Computed values

MgAgLa₄HgSn (space group Pmmm, no. 47) by HSE06 -> volume 30.2 Å³/atom
Ti₅C₄N (space group Immm, no. 71) by PET-OMat-S (machine-learned potential) -> volume 10.1 Å³/atom
Ta₂W₂Mo (space group R3̄m, no. 166) by r2SCAN -> volume 16.5 Å³/atom
Ba₈Mg (space group I4/mmm, no. 139) by PBEsol -> volume 53.6 Å³/atom
TaPd₃ (space group Pmmn, no. 59) by PBEsol -> volume 15.0 Å³/atom; vs observed: TaPd3 (I4/mmm): volume 15.01 Å³/atom (diffraction)
Pd₆AgZn₂ (space group Fmmm, no. 69) by PET-OMAD-S (machine-learned potential) -> volume 14.4 Å³/atom
Ce₂Pd₂Pb (space group P4/mbm, no. 127) by r2SCAN -> volume 23.4 Å³/atom; vs observed: volume 24.20 Å³/atom (diffraction)
AgAuCu₂In₈ (space group I4/mmm, no. 139) by r2SCAN -> volume 22.3 Å³/atom
cubic rubidium trifluorocadmate by PET-MAD-S 1.6 (machine-learned potential) -> volume 17.1 Å³/atom
CoRuCu₁₀ (space group Cm, no. 8) by PBEsol -> volume 11.5 Å³/atom
HfTiZnN (space group Cmcm, no. 63) by HSE06 -> volume 13.7 Å³/atom
ZrTiWSi₂ (space group Cmmm, no. 65) by AM05 -> volume 15.5 Å³/atom